At the SOGGA11 level, orthorhombic Hf$_2$SiNi$_4$Ge$_4$ (space group No. 71) (remark: doubtful: it includes the strain energy of another functional's geometry) shows a formation energy of -0.44 eV per atom. At the Stillinger-Weber (force field) level, wurtzite ZnS (space group P63mc) shows a volume of 19.7 Å³ per atom. Measurements on ZnS (P63mc) find a volume of 19.81 Å³/atom (diffraction). According to vdW-DF3-opt1, VZnHgGa (space group I4/mmm) (remark: doubtful: it includes the strain energy of another functional's geometry) has an energy relative to the Pmmm order of 1.943 meV/atom. At the SCAN level, AgCuSeO4 (space group I-4) shows a density of states within about 0.2 eV of the Fermi level of 0.327 states/eV per atom. According to GGA-PBEsol, cubic Pb (space group No. 229) (remark: doubtful: the cell is unstable against strain in DFT) has an elastic constant C11 of 31.61 GPa, an elastic constant C12 of 54.15 GPa and an elastic constant C44 of 20.66 GPa. According to HSE06 hybrid DFT, chalcopyrite AlCuSe$_2$ (space group No. 122) (+0.5% uniaxial strain along [001]) has a mean electron effective mass of 0.16 electron masses. At the DD-RSH-CAM level, NaSrRhF6 (space group P312, trigonal) (remark: doubtful: the step to a band edge, which was taken from another method's bands, may not hold here) shows a calculated band gap of 9.41 eV. According to PET-OMAD-S (machine-learned potential), rhombohedral Ge$_4$SnSTe$_4$ (space group No. 166) (at 0.5 GPa) has a volume of 24.9 Å³ per atom. According to r2SCAN meta-GGA, monoclinic Ni$_7$PtSi$_8$ (space group No. 8) has a density of states within about 0.4 eV of the Fermi level of 0.273 states/eV per atom. According to GGA-PBEsol, rhombohedral BiCo$_2$MgO$_6$ (space group No. 146) (at 12 GPa) has a calculated band gap of 0.00 eV. At the GGA-PBEsol level, tetragonal PbPd$_6$La (space group No. 123) (remark: without LO-TO splitting) shows a highest zone-center phonon frequency of 170 cm⁻¹. According to GGA-PBEsol, monoclinic Cu$_2$B$_2$S$_3$Se (space group No. 7) (-1.5% uniaxial strain along [100]) has a calculated smallest direct gap of 1.375 eV. According to PET-OMat-S (machine-learned potential), SrPdBr6 (space group R-3) has a formation energy of -1.03 eV per atom. According to HSEsol, NbMn2Te6 (space group C2/m) has a net magnetic moment of 0.69 μB per atom. According to SCAN+rVV10, triclinic PdS$_2$Br$_6$ (space group No. 2) has a volume of 28.2 Å³ per atom. According to r2SCAN meta-GGA, rhombohedral Al$_2$GaB$_2$As$_5$ (space group No. 160) has a volume of 19.2 Å³ per atom. At the EAM (force field) level, PtAuAg2 (space group R-3m) (+2.4% uniaxial strain along [0001]) shows an energy relative to the unstrained cell of 3.545 meV/atom and a uniaxial stress, positive in tension of 2.914 GPa. According to DFT-LDA, rhombohedral ZnRh$_4$Zr$_2$Sc (space group No. 166) (remark: doubtful: it includes the strain energy of another functional's geometry) has a formation energy of -0.84 eV per atom. According to DD-PBE0, tetragonal Ga$_2$S$_2$Te (space group No. 109) has a calculated band gap of 3.13 eV. According to MGGAC, triclinic C$_{10}$H$_{12}$P$_2$O$_4$ (space group No. 2) (remark: doubtful) has a hole mass (harmonic mean over directions) of 2.622 m_e. At the HSE06 hybrid DFT level, orthorhombic FeMnSr$_3$O$_7$ (space group No. 65) (remark: doubtful: it includes the strain energy of another functional's geometry) shows an energy relative to the I4mm order of -1.806 meV/atom. According to PET-OMAD-S (machine-learned potential), tetragonal Cu$_3$SbSe$_4$ (space group No. 121) (-1.5% biaxial strain in the (110) plane) has a volume of 21.8 Å³ per atom. In the lab, unstrained Cu3SbSe4 (I-42m) shows a volume of 22.59 Å³/atom (diffraction). At the GGA-PBEsol level, HfScCu2Si2 (space group P21/m) (-1.2% biaxial strain in the (100) plane) shows a density of states within about 0.4 eV of the Fermi level of 0.449 states/eV per atom, an energy relative to the unstrained cell of 4.263 meV/atom and a mean in-plane stress, positive in tension of -3.753 GPa. At the GGA-PBEsol level, orthorhombic Ta$_3$CP (space group No. 63) shows a formation energy of -0.77 eV per atom. According to GGA-PBEsol, monoclinic Sn$_2$Ag$_2$SiGeSe$_8$ (space group No. 5) (-3% biaxial strain in the (010) plane) has a calculated band gap of 0.00 eV. According to HSE06@PBE, cubic WO$_3$ (space group No. 221) has a calculated band gap of 2.17 eV. Experimentally, WO3 (P21/c) has a band gap of 2.75 eV (crystalline). According to PET-OMAD-S+D3(BJ) (machine-learned potential), triclinic C$_{38}$H$_{40}$Cl$_6$N$_6$O$_2$S$_2$ (space group No. 2) (at 2 GPa) (remark: without LO-TO splitting) has a highest zone-center phonon frequency of 3082 cm⁻¹. According to TASK, tetragonal Ag$_2$MgGeS$_4$ (space group No. 121) has a calculated smallest direct gap of 2.135 eV. According to rigid-ion Morse (force field), tetragonal Zr$_4$Sr$_3$BaO$_{12}$ (space group No. 111) (+0.5% biaxial strain in the (001) plane) has a volume of 14.4 Å³ per atom. At the GGA-PBEsol level, Cu2Sb-type AlMnGe shows a volume of 14.4 Å³ per atom. In experiments on AlMnGe (P4/nmm), the volume is 15.15 Å³/atom (diffraction). At the HSE06 hybrid DFT level, monoclinic ZrHfO$_4$ (space group No. 6) shows an elastic Debye temperature of 500.8 K. At the PET-OMat-S (machine-learned potential) level, cubic RuAg (space group No. 221) shows a formation energy of 0.87 eV per atom.